According to HSE06@PBE, α-Si3N4 (space group P31c) (+0.8% biaxial strain in the (11-20) plane) has a computed Eg^dir of 6.182 eV. Experimentally, unstrained Si3N4 (P31c) has an optical gap of 5.6 eV (powder, diffuse reflectance edge).
At the GW (G0W0@PBE) level, wurtzite gallium mononitride (8 GPa) shows a computed Eg^dir of 3.249 eV. As measured, GaN (hexagonal, P63mc) at ambient pressure has a band gap of 3.4 eV.
According to HSE06@PBE, Al2TeSe (space group P63mc, hexagonal) has a computed Eg^dir of 2.020 eV.
According to GLLB-SC, PbGeO2 (space group Cm, monoclinic) (2 GPa) has a computed Eg^dir of 2.517 eV.
According to HSE06@PBE, M-yttrium orthotantalate (space group C2/c, monoclinic) has a computed Eg^dir of 6.156 eV. In the lab, YTaO4 (C2/c) shows an optical gap of 5.0 eV (single crystal, absorption edge from Tauc plots of polarized transmittance).
At the PBEsol0 level, CaSO4 (space group F-43m) shows a computed Eg^dir of 7.511 eV.
According to DFT (r2SCAN), Sn2SiGeO8 (space group Immm, orthorhombic) (+3% equibiaxial strain in (001), other strain components zero) has a computed Eg^dir of 0.978 eV.
According to vdW-DF-cx, 3C-carborundum (-1.5% strain along the [001] axis, no transverse cell relaxation) has a computed Eg^dir of 4.491 eV. Experiment gives unstrained SiC (cubic, F-43m) a smallest direct gap of 6.0 eV (300 K).
According to PBE0@PBE, Zn3Cd4BeTe8 (space group Pm, monoclinic) has a computed Eg^dir of 2.705 eV.
According to HSE06@PBE, Sn2LaNaO6 (space group C2/m, monoclinic) has a computed Eg^dir of 3.965 eV.
At the HSE06@PBE level, ZrSn4Se10 (space group P-3m1, trigonal) shows a computed Eg^dir of 1.482 eV.
According to r2SCAN+rVV10, CdSn2ZnO4 (space group P4mm) (at 2 GPa) has a computed Eg^dir of 1.328 eV.
At the revPBE+D3(BJ) level, Cu2PbO2 (space group C2/c) (-0.75% biaxial strain in the (001) plane) shows a computed Eg^dir of 0.732 eV. When unstrained Cu2PbO2 (C2/c) is measured, the band gap is 1.7 eV (powder, optical measurement).
According to HSEsol, CsTlF2 (space group P4/mmm) (on the lattice of CsKF2) has a computed Eg^dir of 4.399 eV.
At the HSEsol level, AlTaO4 (aluminum orthotantalate) (space group Cmmm, orthorhombic) shows a computed Eg^dir of 3.306 eV.
According to PBE0@PBE, NbTaLuLaO8 (space group P2, monoclinic) (-1% equibiaxial strain in (010)) has a computed Eg^dir of 6.439 eV.
According to PBE0@PBE, Cd2SeTe (space group R3m, rhombohedral) (+3% equibiaxial strain in (0001)) has a computed Eg^dir of 1.450 eV.
At the LAK level, Ba2YNbO6 (barium yttrium niobate) (space group Fm-3m, cubic) (+2% equibiaxial strain in (111)) shows a computed Eg^dir of 3.285 eV. In experiments on unstrained Ba2YNbO6 (Fm-3m), the band gap is 3.8 eV (powder, diffuse reflectance).
According to hybrid DFT (HSE06), SnCaSc2O6 (space group R3, rhombohedral) has a computed Eg^dir of 5.093 eV.
According to GW (G0W0@PBE), zincblende boron monophosphide (space group F-43m, cubic) has a computed Eg^dir of 4.270 eV. Measurements on BP (F-43m) find a smallest direct gap of 4.25 eV (film, photo- and electroreflectance).
At the hybrid DFT (HSE06) level, MoW2Si6 (space group C222, orthorhombic) (+4.5% axial strain in the [100] direction) shows a computed Eg^dir of 0.930 eV.
At the GW (G0W0@PBE) level, Mg2AsI (space group P3m1) shows a computed Eg^dir of 2.595 eV.
At the vdW-DF-C09 level, TaLi2SbO6 (space group R-3, rhombohedral) shows a computed Eg^dir of 2.940 eV.
At the PBEsol0 level, Ba2SnTiO6 (space group Amm2) shows a computed Eg^dir of 4.456 eV.
At the HSE06@PBE level, Rb2KAsF6 (space group Fm-3m) (+2.25% shear strain between [001] and [110]) shows a computed Eg^dir of 5.964 eV.
According to DFT (r2SCAN), LaCuOSe (lanthanum copper oxyselenide) (space group P4/nmm, tetragonal) has a computed Eg^dir of 1.873 eV. In experiments on LaCuOSe (P4/nmm), the band gap is 2.8 eV (ZrCuSiAs type).
According to LDA (VWN), CdI2 (cadmium diiodide) (space group R-3m, rhombohedral) has a computed Eg^dir of 2.008 eV. As measured, CdI2 (P63mc) has a smallest direct gap of 3.8 eV (at an unstated temperature, by optical reflectivity, on a single crystal).
At the GW (G0W0@PBE) level, AlVC2 (space group R3m) shows a computed Eg^dir of 2.133 eV.
At the DFT (PBEsol) level, InGaN2 (space group R-3m) shows a computed Eg^dir of 0.609 eV. Experimentally, In0.5Ga0.5N (alloy, wurtzite, P63mc) has a band gap of 1.75 eV (film, 295 K, optical absorption).
At the DFT (r2SCAN) level, TiC3O8 (space group C2, monoclinic) shows a computed Eg^dir of 2.957 eV.
At the DFT (r2SCAN) level, Zn2NCl (space group P3m1, trigonal) (+1% equibiaxial strain in (0001)) shows a computed Eg^dir of 0.324 eV. As measured, unstrained Zn2NCl (Pna21) has a band gap of 3.21 eV.
At the PBE+D3(BJ) level, PbBaPI (space group Pmm2, orthorhombic) (remark: doubtful: the gap is so narrow that the bands may be crossed or inverted) shows a computed Eg^dir of 0.890 eV.